Simulation summary

compound	symmetry	system	method	remark	result	experiment
TaIrAl	P-62m	Ni substituting for Ir (next to 6 Al, 2 Ir and 3 Ta), 1 in 9	v2-sregTM	-	density of states within about 0.4 eV of the Fermi level 0.481 states/eV per atom	-
Sc$_4$NiCu$_3$ intermetallic	P4/mmm	(110) surface plane, 4.5 Å thick	HISS	doubtful: it includes the strain energy of another functional's geometry	surface energy 1.31 J/m²	-
AgCuCa$_2$Te$_2$F$_2$	P$\bar{4}$m2	-	DFT-PBEsol	-	volume 19.2 Å³ per atom	-
indium gallium arsenide InGa$_2$As$_3$	C222$_1$	(110) surface plane, 16.5 Å thick	PET-OMAD-S (machine-learned potential)	-	surface energy 0.79 J/m²	-
cesium potassium palladium hydride CsKPdH$_4$	I$\bar{4}$m2	-	HISS+SOC	-	calculated band gap 4.10 eV	-
Ga$_6$In$_2$Se$_7$S	-	2D sheet	DFT-r2SCAN	-	lattice constant a 3.810 Å; lattice constant b 13.24 Å; height between the outermost atoms 5.318 Å	-
Al$_7$PSb$_6$	I$\bar{4}$m2	neutral P antisite on the Al site (site 1 of 4), 28-atom simulation cell, with respect to the elemental phases	DFT-HSE06	doubtful: it includes the strain energy of another functional's geometry	formation energy 2.41 eV	-
Mg3CdHgSeTe4	Cm	-	LAK	doubtful: it includes the strain energy of another functional's geometry	formation energy -0.74 eV per atom	-
Mg$_5$InY$_8$Ga$_2$ intermetallic	I4mm	two solute atoms far from each other	TM	doubtful: it includes the strain energy of another functional's geometry	interaction energy of the pair (negative for attraction) 0.091 eV	-
HfZrS4	-	sheet	r²SCAN+D3(BJ)-ATM	-	electron affinity 5.16 eV	-
low-temperature monoclinic bismuth orthophosphate	-	substitutional Si on the P site, 1 out of 4	PBE0	-	calculated widest gap near the Fermi level 4.060 eV; calculated gap between filled and empty levels 1.676 eV; net spin moment of the cell 1 μB; largest spin moment on one atom 0.526 μB	undoped BiPO4 (P21/c): band gap = 4.49 eV (powder, diffuse reflectance)
IrRh$_2$Ni$_2$Al$_5$ intermetallic	R3m	-	DFT (LDA)	-	density of states within about 0.4 eV of the Fermi level 0.400 states/eV per atom	-
niobium ruthenium germanide NbRu$_3$Ge$_2$	P4/mmm	(110) surface plane, 4.2 Å thick	DFT-r2SCAN	-	work function 4.60 eV	-
NbMo11Al4	Amm2	-	HSEsol	-	density of states within about 0.4 eV of the Fermi level 0.307 states/eV per atom	-
hafnium bismuth antimonide Hf$_4$Bi$_5$Sb$_3$	Fmm2	-	BLYP	doubtful: it includes the strain energy of another functional's geometry	energy of mixing from HfSb2 and HfBi2 in the P4/nmm structure 5.717 meV/atom	-
strontium iridium tin antimonide Sr$_2$Ir$_4$SnSb$_3$	P$\bar{4}$m2	neutral Sr vacancy defect, 30-atom simulation cell, with respect to the elemental phases	r²SCAN+SOC	doubtful: it includes the strain energy of another functional's geometry	formation energy 3.67 eV	-
Ge$_3$Si	Pmc2$_1$	substitutional As on the Ge site (site 3 of 3), 1 out of 24	DFT-PBEsol	-	substitution energy 0.43 eV	-
D022 titanium trialuminide	-	substitutional Hg on the Al site (site 1 of 2), 1 out of 27	DFT-HSE06	-	density of states within about 0.4 eV of the Fermi level 0.370 states/eV per atom	-
Sc$_2$Ir$_3$Ga intermetallic	P$\bar{3}$m1	substitutional Sn on the Ga site, 1 out of 6	DFT-HSE06	-	substitution energy 0.93 eV	-
SnTiS$_2$Se$_2$	Imm2	-	DFT-r2SCAN	-	formation energy -0.88 eV per atom	-
Zn3S2Te	Imm2	(010) surface, 11.9 Å film	DFT-PBEsol	-	ionization potential 5.09 eV	-
Au$_2$Cu intermetallic	Pnma	-	DFT-PBEsol	-	formation energy -0.03 eV per atom	-
K$_2$B$_2$Se$_7$	P$\bar{1}$	neutral K vacancy defect, 44 atoms/cell	DFT-r2SCAN	-	mean outward shift of the defect site's first shell of neighbours -0.020 Å; largest shift of a host atom 0.227 Å	-
zirconium nitride Zr$_4$N$_5$	I4/m	(100) surface plane, 10.8 Å thick	MS0	doubtful: it includes the strain energy of another functional's geometry	surface energy 1.30 J/m²	-
Zr$_2$Se$_3$Te	C2/m	2D sheet, 1L nanosheet	DFT-r2SCAN	-	calculated band gap 0.28 eV	-
CoNiCu$_2$ intermetallic	P$\bar{6}$m2	-	MGGAC	-	density of states within about 0.4 eV of the Fermi level 0.690 states/eV per atom; spin polarisation near the Fermi level -48.57 %; largest spin moment on one atom 1.960 μB	-
rubidium silver rhodium chloride Rb$_2$AgRhCl$_6$	Fm$\bar{3}$m	-	DFT-r2SCAN	-	calculated band gap 1.02 eV	-
AuAgCuIn	P3m1	-	SevenNet-0 (machine-learned potential)	-	elastic constant C44 17.08 GPa; Poisson's ratio (Hill average) 0.426; longitudinal speed of sound in a polycrystal 2.993 km/s; transverse speed of sound in a polycrystal 1.075 km/s; elastic Debye temperature 139.0 K	-
Fe$_7$Co$_2$ intermetallic	P$\bar{3}$m1	(10$\bar{1}$0) surface plane, 10.3 Å thick	DFT-HSE06	-	net magnetic moment 2.64 μB per atom	-
IrIn	C2/m	(010) surface, 8.9 Å film	DFT-r2SCAN	-	work function 4.67 eV	-
Ta4Se3S5	Cm	-	r²SCAN+D3(BJ)	doubtful: it includes the strain energy of another functional's geometry	formation energy -1.10 eV per atom	-
sodium gold hafnium telluride NaAu$_3$HfTe$_4$	P$\bar{4}$3m	-	r²SCANh	-	calculated widest gap near the Fermi level 1.382 eV; calculated gap between filled and empty levels 1.382 eV	-